| Crystal | Space group | Case | Functional | Calculated band gap [eV] | experiment |
|---|---|---|---|---|---|
| CuInTe2 | I-42d | - | r²SCAN | 0.48 | band gap 0.96 eV |
| SnGe3C2 | Cm | at 2 GPa | HSE | 0.00 | - |